First-principles data

Calculations on YSc2Se3Cl3 (space group Pmmn) with DFT (r2SCAN) yield a r2SCAN electronic dielectric constant of 5.20.
With r²SCAN+rVV10, we obtain for Lu3C4I2 (space group C2/m) a transparency bandwidth above the lowest plasmon energy of 0.38 eV, a bandwidth of hyperbolic dispersion of 1.08 eV, a chroma of 63, a L* value of 77, a color coordinate a* of 4 and a b* component in CIE L*a*b* color space of 63.
With DFT (r2SCAN), we obtain for hexagonal Zr2BeP2 (space group P63/mmc) a D_calc of 5.40 g cm⁻³, an E_compound − E_competing phases of 112 meV per atom, a cohesive energy of 5.53 eV per atom and a DOS at the Fermi level of 0.25 per eV per atom.
Calculations on La2SnSbTe2 (space group P-4m2) with DFT (PBEsol) yield an electrical resistivity of a square nanowire 8 nm wide at 300 K of 70.8 μΩ cm.
With r²SCAN, harmonic, we obtain for ZrBeB (space group P63/mmc) a lowest optical phonon frequency ω_opt(Γ) in r2SCAN (< 0 if imaginary) of 196 cm^-1, an ω_max(Γ) (r2SCAN, no LO-TO splitting) of 698 cm^-1, a softest cell-doubling zone-boundary phonon in r2SCAN (imaginary frequencies given as negative) of 130 cm^-1, a max. imag. phonon freq. (r2SCAN, listed as negative, 0 if none) of 0 cm^-1, a phonon cutoff frequency from r2SCAN of 698 cm^-1 and an average phonon frequency (r2SCAN) of 413 cm^-1.
Calculations on ScHfBeAl3 (space group R-3m) with DFT (r2SCAN) yield a formation energy per atom of -0.43 eV per atom.
Calculations on Te7O12F4 (space group C2/c) with r²SCAN+rVV10 yield a D_calc of 5.57 g cm⁻³, an E_compound − E_competing phases of 35 meV per atom and a cohesive energy of 3.76 eV per atom.
Calculations on orthorhombic copper antimony disulfide (CuSbS2) (space group Cmc21) with hybrid DFT (HSE06) yield a calculated minimum vertical gap between the valence and conduction bands of 1.06 eV. In experiments on CuSbS2 (orthorhombic chalcostibite, Pnma), the smallest direct gap is 1.41 eV (powder, UV-VIS-NIR diffuse reflectance).
With r²SCAN+rVV10, without spin-orbit coupling, we obtain for orthorhombic K2PdO2 (space group Immm) an electron band mass of 3.43 m_e.
With hybrid DFT (HSE06), we obtain for CdZnSeS (space group Pmm2) a calculated bandgap of 1.98 eV. In the lab, Cd0.5Zn0.5S0.5Se0.5 (wurtzite, P63mc) shows a band gap of 2.45 eV (film, 300 K, optical transmission).
Calculations on tetragonal La2ThO4I2 (space group I4/mmm) (temperature: 300) with r²SCAN+D4 yield a four-phonon scattering fraction for heat-carrying modes at 300 K from the Boltzmann transport equation with r2SCAN of 5 % and a r2SCAN BTE mean free path Λ50 at 50% thermal conductivity accumulation at 300 K of 46.1 nm.
Calculations on tetragonal Ag2VO4 (space group I-42m) with r²SCAN+rVV10 yield a formation energy per atom of -1.32 eV per atom.